| formula | space group | theory | volume [Å³/atom] | expt. |
|---|---|---|---|---|
| VZrS3Se | Cm | r2SCAN+D3(BJ) | 20.9 | - |
| Sr2CuO2Cl | R-3m | r2SCAN+rVV10 | 20.9 | Sr2CuO2Cl (P3121): volume = 21.34 Å³/atom (diffraction) |